Rh2FeSc (space group Fm-3m) / DFT-r2SCAN / heat of formation: -0.6 eV per atom
WLiRb2Br6 (space group R3m) / DFT-r2SCAN / heat of formation: -1.4 eV per atom
Ra2SbSe (space group I4_1/amd) / DFT-r2SCAN / heat of formation: -1.5 eV per atom
GaLi (space group P6_3/mmc) / DFT-r2SCAN / heat of formation: -0.3 eV per atom; vs experimental value: GaLi (Fd-3m): formation enthalpy -69 kJ/mol (by direct reaction calorimetry)
Fe2NaF6 (space group P312) / r2SCAN+U / heat of formation: -2.7 eV per atom
Be3SiB2 (space group Pn-3m) / DFT-PBE / heat of formation: 0.0 eV per atom
Pt4Mn5Sb4 (space group P-43m) / DFT-PBE / heat of formation: -0.2 eV per atom
NiMnP (space group P-62m) / DFT-PBE / heat of formation: -0.5 eV per atom
AuHg3O2Br (space group Cc) / r2SCAN+rVV10 / heat of formation: -0.2 eV per atom
MnScH8 (space group I-4), ISPIN = 1 / DFT-r2SCAN / heat of formation: -0.1 eV per atom
La2GeI2 (space group Pmc21) / r2SCAN+rVV10 / heat of formation: -1.3 eV per atom
AuFe2F3 (space group C2) / DFT-r2SCAN / heat of formation: -1.4 eV per atom
K2ZrAs2Se6 (space group P-3) / r2SCAN+rVV10 / heat of formation: -1.0 eV per atom
MoTa4Sb2 (space group I4/mmm) / DFT-r2SCAN / heat of formation: 0.0 eV per atom
Zn4TeS3 (space group I-42m) / HSEsol / heat of formation: -0.8 eV per atom
Co3Fe2Lu (space group P6/mmm) / DFT-r2SCAN / heat of formation: -0.2 eV per atom